With BEEF-vdW, we obtain for orthorhombic La2ZrS5 (Pnma, No. 62) a formation energy of -2.04 eV atom⁻¹.
With rVV10, we obtain for MAX-phase chromium aluminium carbide a formation energy of -0.12 eV atom⁻¹.
Calculations on orthorhombic LaFeO3 (Pnma) with BLYP yield a formation energy of -2.51 eV atom⁻¹. In experiments on LaFeO3 (Pnma), the formation enthalpy is -1351 kJ/mol (compiled experimental thermochemistry).
With SCAN, we obtain for chalcostibite copper antimony disulphide a formation energy of -0.28 eV atom⁻¹. Measurements on it find a formation enthalpy of -119 kJ/mol (298 K, EMF).
With r2SCAN+rVV10, corrected for spin-orbit coupling, we obtain for β-UO3 (P21) (remark: it relaxed far from the starting structure) a formation energy of -3.20 eV atom⁻¹. Measurements on it find a formation enthalpy of -292.6 kcal/mol (β, 298 K, solution calorimetry).
Calculations on cubic europium titanium oxide (EuTiO3) (Pm-3m, No. 221) with HSE yield a formation energy of -3.25 eV atom⁻¹.
Calculations on Hf2SnC MAX phase (P63/mmc) with OFR2 yield a formation energy of -0.82 eV atom⁻¹.
With PBE0, we obtain for monoclinic tin hypothiodiphosphate (Sn2P2S6) (Pc, No. 7) (remark: it relaxed far from the starting structure) a formation energy of -0.39 eV atom⁻¹.
Calculations on hexagonal manganese monoarsenide with SCAN yield a formation energy of -0.40 eV atom⁻¹. Experimentally, it has a formation enthalpy of -57.7 kJ/mol (NiAs type, 298 K).
With B3LYP, we obtain for tetragonal lanthanum oxide chloride (P4/nmm, No. 129) a formation energy of -3.46 eV atom⁻¹. Experimentally, it has a formation enthalpy of -1011 kJ/mol.
With optB86b-vdW, we obtain for chalcopyrite cadmium silicon diarsenide (I-42d, No. 122) a formation energy of -0.10 eV atom⁻¹. Measurements on it find a formation enthalpy of -74.5 kJ/mol.
With MS2, we obtain for Sb5O7I (P21/c) a formation energy of -1.21 eV atom⁻¹.